Compound & Space group & Theory & Bulk modulus K [GPa] & measured \\
\hline
NaCaBiWO₆ & No. 33 & r2SCAN meta-GGA & 43 & - \\
Pr₂CuO₄ & No. 64 & r2SCAN meta-GGA & 143 & Pr2CuO4 (I4/mmm): bulk modulus = 160 GPa (powder, 300 K, X-ray diffraction under pressure) \\
Y₅PdGe₂ & No. 63 & r2SCAN meta-GGA & 71 & - \\
Ti₈O₁₅ & No. 12 & DFT (PBEsol) & 182 & - \\
Cd₁₄GeTe₁₆ & No. 121 & r²SCAN+rVV10 & 39 & - \\
Li₂InGaSi₂Te₂Se₆ & No. 1 & r²SCAN+rVV10 & 28 & - \\
Ni₂GeO₄ & No. 227 & r²SCAN+U+rVV10 & 213 & bulk modulus = 203 GPa \\
Ni₁₂Zn₃Si & No. 229 & r2SCAN meta-GGA & 204 & - \\
Ge4Se3S & P63mc & r²SCAN+rVV10 & 33 & - \\
Ca₃SiO & No. 88 & r²SCAN+rVV10 & 45 & - \\
Cs₂S₃O₁₀ & No. 2 & r²SCAN+rVV10 & 18 & - \\
Cu₂WTe₄ & No. 217 & r2SCAN meta-GGA & 16 & - \\